First-principles data

Within r2SCAN meta-GGA, CuAlSe2(101) surface (space group P4_2/m) (8.3 Å slab) is found to have a surface formation energy of 0.4 J/m2. Within BLYP, a neutral Ni-on-Sn antisite in Y6NiSn2 (space group P-62m) (cell size N_atoms = 27) is found to have a DOS within ~0.4 eV of EF of 1.233 states/eV per atom and a largest atomic spin magnetic moment of 0.001 μB. PrTeCl (space group P4/nmm) was studied in HSE06 hybrid DFT, where its calculated max. energy gap near EF equals 1.074 eV, its calculated energy of the lowest unoccupied state relative to the highest occupied state equals 1.074 eV and its largest atomic spin magnetic moment equals 2.006 μB. Within DFT-LDA, SrGe2As2 (space group R-3m) is found to have a formation enthalpy of -0.5 eV/atom. Within r²SCAN+D3(BJ)-ATM, a neutral S monovacancy (6-fold site) in ikunolite (Bi4S3) (bismuth-rich, 28 atoms/cell) (remark: doubtful: it includes the strain energy of another functional's geometry) is found to have a formation enthalpy of 1.7 eV. Within DFT-LDA, BeH2(110) surface (space group I-42d) (8.3 Å slab) is found to have a valence band maximum below the vacuum level of 7.4 eV. Within vdW-DF2, Cd substituting for Cu in MgCu2GeTe4 (space group I-42m) (1 in 8) is found to have an energy of substitution of -0.3 eV. Within HSE06 hybrid DFT, the (11-20) surface of GaAl3PSb3 (space group R3m) (8.5 Å film) is found to have a calculated bandgap energy of 1.5 eV. RhTaO4 (space group P2/c) was studied in HSE06 hybrid DFT, where its separation of the closest pair of atoms equals 1.924 Å. Within DFT-LDA, Sr3Zn2Sn4(010) surface (space group C2/m) (9.3 Å slab) (remark: doubtful: it includes the strain energy of another functional's geometry) is found to have a surface formation energy of 0.9 J/m2. Si4SeS (space group P-1) was studied in DFT-LDA (remark: doubtful: it includes the strain energy of another functional's geometry), where its ΔE_mix vs. Cmcm Si2Se and Cmcm Si2S equals -1.978 meV/atom. Pb substituting for Mo in 2H-MoTe2 (space group P63/mmc) (1 in 8) was studied in r²SCAN+rVV10, where its lattice parameter a equals 3.610 Å, its c equals 14.22 Å, its avg. dopant–NN distance (6 neighbors) equals 3.014 Å and its change in cell volume per atom equals 4.224 %. Within r2SCAN meta-GGA, the (11-20) surface of MgCu2Se2 (space group R-3m) (15.7 Å film) is found to have an electron affinity of 4.1 eV. As2Se3 (space group C2/m) was studied in r²SCAN+D3(BJ), where its lattice parameter a equals 13.63 Å, its cell parameter along the b axis equals 3.730 Å, its c equals 9.469 Å, its ρ_calc equals 5.356 g/cm³, its mean nearest-neighbor separation equals 2.484 Å and its interaxial angle β in the conventional cell equals 94.93 deg. As measured, it has a = 13.37, b = 3.73, c = 9.31 Å (powder, diffraction, on the paper's own axes). As measured, As2Se3 (amorphous, glass) has a density of 4.64 g/cm³. Within HSE06 hybrid DFT, a neutral Sr monovacancy (12-fold site) in Sr2Pd5P2 (space group P4/mmm) (pure-element reservoirs, 36-atom supercell) (remark: doubtful: it includes the strain energy of another functional's geometry) is found to have a formation enthalpy of 3.4 eV. Ag5Al2 (space group R-3m) was studied in EAM (force field), where its average volume per atom equals 17 Å³ per atom.